DFT results

Calculations on Sr2IrNiO6 in #87 with LDA (remark: doubtful: it includes the strain energy of another functional's geometry) yield a heat of formation of -1.9 eV per atom. With PBE, we obtain for Sn4Ge7Si in P3m1 (+1.6% biaxial strain in the (0001) plane, other dimensions held) a density of electronic states g(E) within roughly 0.4 eV on either side of the Fermi level of 0.128 states/eV per atom. Calculations on Al2Ir in #140 (at the lattice parameters of Al2Cu) with WC yield a density of electronic states g(E) within roughly 0.4 eV on either side of the Fermi level of 0.660 states/eV per atom and a maximum atom-resolved spin moment of 0.001 μ_B. With RPBE, we obtain for Ru4SnSi3 in R3 a mean atomic volume of 15 A^3/atom. Calculations on Mn2GaB2 in #65 with PBEsol yield a density ρ of 7.473 g cm⁻³, a mean nearest-neighbour distance of 1.996 Å, a lattice constant a of 2.891 Å, a b lattice parameter of 11.01 Å, a unit-cell parameter c of 2.808 Å and a ⟨d_NN⟩ (Ga site, 2-fold coordination) of 2.277 Å. Experimentally, Ba2FeMoO6 (Fm-3m) at ambient pressure has a volume of 13.13 Å³/atom (diffraction). Calculations on double perovskite Ba2FeMoO6 in Fm-3m (at 6 GPa) with MACE-MPA-0 (machine-learned potential) yield a mean atomic volume of 13 A^3/atom. With PW91, we obtain for CrTiHfN3 in #156 a magnetization M of 0.0 μB per atom. With PET-OMat-S (machine-learned potential), we obtain for GeSi2P4 in #11 (biaxial ε_∥ = -2.4%, (100) plane) a mean atomic volume of 22 A^3/atom. With r²SCAN, we obtain for CsAgVF6 in Imma a theoretical E_g sampled on the k-grid (possibly larger than the full-zone gap, set to 0 when less than 0.1 eV) of 0.00 eV. Measurements on unstrained SiO2 (P3221) find a volume of 12.56 Å³/atom (diffraction). With PBE+D4, we obtain for beta-cristobalite silica in #122 (biaxial ε_∥ = +0.5%, (001) plane) a mean atomic volume of 14 A^3/atom. Calculations on B2 LiMg in #221 with PBEsol yield a bulk modulus of 27 GPa. Calculations on a 2D sheet of platinum disulfide (PtS2) (+2.4% equibiaxial in-plane strain) with PET-MAD-S 1.6+D3(BJ) (machine-learned potential) (remark: without LO-TO splitting) yield a top zone-centre optical mode of 322 cm⁻¹. Calculations on Ca3HfZr2O9 in #65 with PBEsol yield a heat of formation of -3.2 eV per atom. With LDA, we obtain for Hf3TiAlSi3 in #6 a density of electronic states g(E) within roughly 0.2 eV on either side of the Fermi level of 0.407 states/eV per atom. In the lab, S (Fddd) shows a volume of 25.78 Å³/atom (diffraction). Calculations on sulfur (S) in #152 with PET-MAD-S 1.6+D3(BJ) (machine-learned potential) yield a mean atomic volume of 25 A^3/atom. With PBEsol, we obtain for GeSi3 in #156 (remark: doubtful: the gap is so narrow that the bands may be inverted) an electron band mass of 0.27 m0.